First-principles data

Cu1 P2 Si1 (space group No. 122) was studied in DFT-LDA, where its computed band gap equals 0.00 eV.

A sheet of InGaS2 was studied in GGA-PBE, where its computed band gap equals 1.79 eV.

rhombohedral Al4C3 (space group R-3m) (-0.8% biaxial strain in the (0001) plane) was studied in PBE+D3, where its computed band gap equals 1.39 eV. In the lab, unstrained Al4C3 (R-3m) shows a band gap of 2.0 eV (approximate value).

vacancy-ordered double perovskite cesium palladium(IV) bromide (space group No. 225) was studied in HSE06@PBE, where its computed band gap equals 1.61 eV. When it is measured, the band gap is 1.6 eV (indirect).

Within RPBE, Au1 Ce1 Sn1 (space group No. 186) is found to have a computed band gap of 0.00 eV.

Within r2SCAN meta-GGA, TiSiO4 (space group Ima2) (at 3 GPa) is found to have a computed band gap of 4.51 eV.

zinc telluride (space group No. 186) (biaxially strained by -2% in the (0001) plane) was studied in HSE06@PBE, where its computed band gap equals 2.25 eV. In experiments on unstrained ZnTe (phase not stated), the band gap is 2.25 eV (direct, mainly room-temperature values).

Ba1 In1 K1 P2 (space group No. 115) was studied in MS2 (remark: doubtful: so small a gap may close between the k-points), where its computed band gap equals 0.09 eV.

Within MS2, Hf1 N8 Si5 (space group No. 82) is found to have a computed band gap of 3.75 eV.

Within PBE0, perovskite-type RbNbO3 (space group Amm2) (+2.4% uniaxial strain along [001]) is found to have a computed band gap of 4.48 eV.

Within GGA-PBEsol, Pt1 Rb2 S2 (space group No. 71) (uniaxial strain ∥ [100]: -3.6%) is found to have a computed band gap of 1.11 eV.

Within WC, Ag1 Na1 O2 (space group No. 12) (shear strain of +4.5% between the [010] and [100] directions) is found to have a computed band gap of 0.71 eV.

Within PBE0@PBE, SnSi2 (space group C2/m) is found to have a computed band gap of 1.33 eV.

Within r2SCAN+rVV10, CdSb4Te7 (space group P-3m1) (on the lattice of GeSb4Te7) is found to have a computed band gap of 0.22 eV.

Al1 Ga5 N6 (space group No. 146) (biaxially strained by -2.4% in the (0001) plane) was studied in r2SCAN+rVV10, where its computed band gap equals 2.80 eV.

Al3 N4 Y1 (space group No. 65) was studied in WC, where its computed band gap equals 1.69 eV.

C1 N3 Nb2 V2 (space group No. 44) (uniaxial strain ∥ [001]: +1.5%) was studied in LDA+SOC, where its computed band gap equals 0.00 eV.

Within GGA-PBE, Ba3 S6 W1 (space group No. 225) (remark: doubtful: the gap is so narrow that the bands may be crossed or inverted) is found to have a computed band gap of 0.11 eV.

ordered Ta0.5Nb0.5As0.5P0.5 (space group No. 25) (uniaxial strain ∥ [010]: -0.8%) was studied in r2SCAN meta-GGA, where its computed band gap equals 0.00 eV.

Within PW91, ZrSi3CGe3 (space group Pmm2) is found to have a computed band gap of 0.00 eV.

silicon(IV) oxide (space group No. 33) (biaxially strained by -3% in the (001) plane) was studied in SCAN, where its computed band gap equals 6.26 eV. Experimentally, unstrained SiO2 (quartz, P3121) has a band gap of 9.0 eV (approximate).

NaBiS2 (space group I41/amd) (+1% biaxial strain in the (001) plane) was studied in r2SCAN meta-GGA, where its computed band gap equals 1.07 eV. When NaBiS2 (alloy, Fm-3m) is measured, the band gap is 1.4 eV (nanostructure, optical absorption).

Within r2SCAN meta-GGA, MgCdZn2O4 (space group Pm) is found to have a computed band gap of 1.20 eV.

Within HSE06 hybrid DFT, ordered Ge0.75Si0.25O2 (space group No. 71) is found to have a computed band gap of 3.85 eV.